First-principles data

At the r²SCAN level, C_O (5-fold site) in Ti4O5 (I4/m) (1 in 20) shows a lattice constant a of 6.609 Å, a lattice constant c of 4.142 Å, a mean distance from the doped site to its 5 nearest neighbours of 2.035 Å and a change in volume per atom of 0.369 %.
According to PBEsol, Cu2Cr3AsS8 (R-3m) has a lattice constant a of 6.829 Å and a lattice constant c of 17.28 Å.
At the HSE06 level, Ni2Mo3O8 (P63mc) (remark: doubtful) shows a calculated widest gap near the Fermi level of 2.756 eV. Measurements on it find a band gap of 1.7 eV (polar hexagonal A2Mo3O8 (kamiokite type), single crystal, optical transmittance).
According to HSE06, L12 NbRu3 (Pm-3m) has a volume of 14.2 Å³/atom.
According to PBEsol+DMFT, the (11-20) surface of KCrSeTe (R3m) (5.9 Å film) has a largest lasting moment of a d shell in the paramagnet of 3.646 μB and a largest instantaneous moment of a d shell of 3.835 μB.
According to PBEsol+D3(BJ), Sn_Ge in CuGePS (R3m) (1 in 13) has a density of states within about 0.4 eV of the Fermi level of 0.121 states/eV per atom.
At the r2SCAN+D3(BJ) level, Nb_Hf (next to 3 S and 3 Se) in ordered HfSSe0.25Te0.75 (P3m1) (1 in 12) shows a lattice constant a of 3.727 Å, a lattice constant c of 25.18 Å, a mean distance from the doped site to its 6 nearest neighbours of 2.584 Å and a change in volume per atom of -1.465 %.
At the PBEsol level, the SnGe4Si (010) surface (Cm) (4.1 Å film, hydrogen-capped) shows a surface energy relative to the bulk and H2 molecules of 0.298 J/m².
At the r2SCAN+SOC level, HfTa2Si2 (P4/mbm) shows a density of states within about 0.4 eV of the Fermi level of 0.245 states/eV per atom.
According to HISS+SOC, the V3Ir (110) surface (Fm-3m) (10.5 Å film) has a density of states within about 0.2 eV of the Fermi level of 0.457 states/eV per atom.
At the r2SCAN+D3(BJ) level, V_Sc (q = 0) (8-fold site) in Sc4BiAs2 (P21/m) (28-atom cell, from the pure elements) shows a defect formation energy of 2.38 eV.
According to r²SCAN, the BaAuGe (11-20) surface (P-6m2) (4.4 Å film) has a calculated band gap of 0.00 eV.
At the r²SCAN level, VCo4Ga3 (I4/mmm) shows a calculated band gap of 0.00 eV.
At the SCAN level, ordered Cs0.25Rb0.75PbBr3 (Im-3m) (remark: doubtful: it includes the strain energy of another functional's geometry) shows an energy of formation of -1.51 eV/atom.
At the PBEsol level, the Y5Zn (101) surface (P4/mmm) (10.2 Å film) shows a mean distance to the nearest neighbour of 3.177 Å, a distance between the film's outermost nuclei of 8.819 Å and a shortest distance between two atoms of 2.974 Å.
According to MACE-MPA-0 (machine-learned potential), Ni2Cu3AlIn4 (Cm) has a bulk modulus of 93 GPa.
At the rVV10 level, V_Re (q = 0) (4-fold site) in ordered MoReS2.5Te1.5 (Pm) (48-atom cell, from the pure elements) shows a defect formation energy of 0.90 eV.
At the r2SCAN+D3(BJ) level, InSbS (Pm) shows a hole mass (harmonic mean over directions) of 1.098 m_e.
According to PBEsol+DMFT, Co7ReFe8 (Fd-3m) (far pair) has a largest lasting moment of a d shell in the paramagnet of 2.398 μB and a largest instantaneous moment of a d shell of 2.678 μB.
According to N12-SX, the (11-20) surface of K4CdBi2 (R-3m) (9.1 Å film) has a calculated smallest direct gap of 0.609 eV.
According to r²SCAN, ordered Ir3Sn0.75Ge0.25 (P-42m) has an energy of formation of 0.04 eV/atom.
At the PBEsol level, the ordered CdS0.4Se0.4Te0.2 (010) surface (Cm) (8.6 Å film) shows a surface energy of 0.33 J/m2.
According to SCAN+rVV10, Mo substituting for Hf (site 1 of 3) in Hf5C4N (C2/m) (1 in 15) has a density of states within about 0.4 eV of the Fermi level of 0.186 states/eV per atom.
According to AM05, a neutral La vacancy in CsLaTe2 (R-3m) (28-atom cell, from the pure elements) (remark: doubtful: it includes the strain energy of another functional's geometry) has a defect formation energy of 7.36 eV.